Computed values

Compound  Space group  System  Method  Remark  Ionization potential [eV]  experimental value
In2AlP2As(11-20)  #156  slab thickness = 6.2 Å  PW91  -  5.26  -
K3P(0001)  #194  slab thickness = 9.7 Å  PBEsol  -  2.05  -
Cd2HgS2Se(11-20)  #156  slab thickness = 6.4 Å  PBE  -  5.72  -
ordered In0.75Ga0.25Se0.75S0.25  #8  ultrathin sheet, 1-layer  HSE06@PBE  -  6.44  -
rock-salt BaS(0 0 1)  -  slab thickness = 9.6 Å  PBE+D3(BJ)  -  4.18  BaS (cubic, Fm-3m): ionisation energy = 4.9 eV (298 K, photoelectric threshold)
β-Si3N4(0001)  -  slab thickness = 4.4 Å  WC  -  5.89  -
Sb2Se3  #62  ultrathin sheet, 3-layer  PBE+D3  -  5.16  Sb2Se3 (orthorhombic, Pbnm setting, Pnma): ionisation energy = 5.13 eV ((100) face, XPS valence band edge and secondary electron cut-off)
SnSi3  R3m  (11-20) surface, 8.1 Å film, hydrogen-capped  r²SCAN  -  4.83  -
ScInS3(0 1 0)  #8  slab thickness = 7.6 Å  r²SCAN  -  6.69  -
HfMoO5(0 1 0)  #8  slab thickness = 5.7 Å  HSE06@PBE  -  8.04  -
GaAlAs2  P3m1  (11-20) surface, 4.0 Å film  PBEsol  -  5.65  -
ScInN2  P3m1  (11-20) surface, 7.1 Å film  PBEsol  -  4.66  -
Ca2PI  R-3m  (11-20) surface, 17.2 Å film  r²SCAN  -  3.95  -
thortveitite-type Y2Si2O7(1 1 0)  -  slab thickness = 5.4 Å  PBEsol  -  6.17  -
PbCdTe2(11-20)  #166  slab thickness = 4.5 Å  PBEsol  -  4.93  -
Sc2O3(1 0 0)  #12  slab thickness = 16.9 Å  PBE  -  6.34  -
Si2CGe(1 1 0)  #26  slab thickness = 9.0 Å  PBE  -  4.94  -
SnGeSeTe  R3m  (11-20) surface, 6.3 Å film  PBE  -  4.71  -
ZrPI  -  ultrathin sheet  PBE  doubtful  6.49  -
Y2O2Se(11-20)  #164  slab thickness = 7.7 Å  PBE0@PBE  -  5.44  -
Ga3PAs2(1 0 0)  #44  slab thickness = 7.9 Å  PBE  -  5.09  -
ZrO2  -  (100) thin film, thickness ≈ 7 Å  PBE  -  7.42  -
zinc-blende GaAs  F-43m  (110) surface, 6.0 Å film  revTPSS  -  5.01  ionisation energy = 5.56 eV ((110) face)
Ba2LaNbO6(0 1 0)  #12  slab thickness = 12.3 Å  PBE  -  4.97  -
Sc3Al2N5  I4/mmm  (110) surface, 8.7 Å film  PBE  -  3.64  -
rock-salt CsF(1 1 0)  #225  slab thickness = 8.5 Å  HSE06  -  6.54  -
CdZn4S3Te2  R3m  (11-20) surface, 8.3 Å film  LDA  -  5.76  -
ordered Sc0.5Al0.5N(1 1 0)  #123  slab thickness = 6.4 Å  HSE06  -  4.16  -
ordered In0.5Ga0.5S  #186  ultrathin sheet, 3-layer  HSE06+D3(BJ)  doubtful  6.81  -
ordered Ge0.5Sn0.5S0.5Te0.5(11-20)  #160  slab thickness = 4.2 Å  PBE  -  4.83  -
tetragonal SiS2  I-42d  (110) surface, 7.6 Å film  PBE0@PBE  -  7.86  -
ordered Ge0.5Si0.5O2(1 1 0)  #20  slab thickness = 5.1 Å  PBE  -  8.43  -